DFT results

According to rVV10, TiMnTe<sub>4</sub> in P-3m1 (remark: without LO-TO splitting) has a highest phonon wavenumber at q = 0 (without LO–TO splitting) of 258 cm⁻¹.
At the PBEsol level, BeZnTe<sub>2</sub> in Pmn2<sub>1</sub> (remark: without LO-TO splitting) shows a highest phonon wavenumber at q = 0 (without LO–TO splitting) of 488 cm⁻¹.
At the PET-MAD-S 1.6 (machine-learned potential) level, AgLa<sub>2</sub>Zn<sub>3</sub>Al<sub>4</sub> in P-4m2 (remark: without LO-TO splitting) shows a highest phonon wavenumber at q = 0 (without LO–TO splitting) of 279 cm⁻¹.
At the HSE06 level, Ti<sub>6</sub>As in P-31m (remark: without LO-TO splitting) shows a highest phonon wavenumber at q = 0 (without LO–TO splitting) of 363 cm⁻¹.
According to PBEsol, Mg<sub>3</sub>ZnSn<sub>2</sub>O<sub>8</sub> in R-3m (remark: without LO-TO splitting) has a highest phonon wavenumber at q = 0 (without LO–TO splitting) of 695 cm⁻¹.
At the HISS level, MnAlGe in I4mm (on the lattice of MnAlSi) (remark: without LO-TO splitting) shows a highest phonon wavenumber at q = 0 (without LO–TO splitting) of 476 cm⁻¹.
At the PBEsol level, CaIn<sub>2</sub>TiO<sub>6</sub> in R3 (3 GPa) (remark: without LO-TO splitting) shows a highest phonon wavenumber at q = 0 (without LO–TO splitting) of 645 cm⁻¹.
When unstrained GaAs (F-43m) is measured, the highest zone-centre phonon is 269.1 cm⁻¹ (polycrystal, 295 K, micro-Raman). According to HSE06, cubic GaAs (+6.75% [001]/[110] shear strain) (remark: without LO-TO splitting) has a highest phonon wavenumber at q = 0 (without LO–TO splitting) of 276 cm⁻¹.
At the r2SCAN+D3(BJ) level, Ge<sub>3</sub>SeS<sub>5</sub> in P3m1 (lattice parameters set to Pt<sub>3</sub>SeS<sub>5</sub> values) (remark: without LO-TO splitting) shows a highest phonon wavenumber at q = 0 (without LO–TO splitting) of 372 cm⁻¹.
According to r2SCAN, BaHfSb2O8 in C2/m (on the lattice of BaHfAs2O8) (remark: without LO-TO splitting) has a highest phonon wavenumber at q = 0 (without LO–TO splitting) of 879 cm⁻¹.
At the MACE-MPA-0 (machine-learned potential) level, KCsAl<sub>2</sub>Si<sub>2</sub> in P4mm (remark: without LO-TO splitting) shows a highest phonon wavenumber at q = 0 (without LO–TO splitting) of 301 cm⁻¹.
At the PET-MAD-S 1.6 (machine-learned potential) level, FeB-type TiSi in Pnma (+1.6% biaxial strain in the (100) plane) (remark: without LO-TO splitting) shows a highest phonon wavenumber at q = 0 (without LO–TO splitting) of 429 cm⁻¹.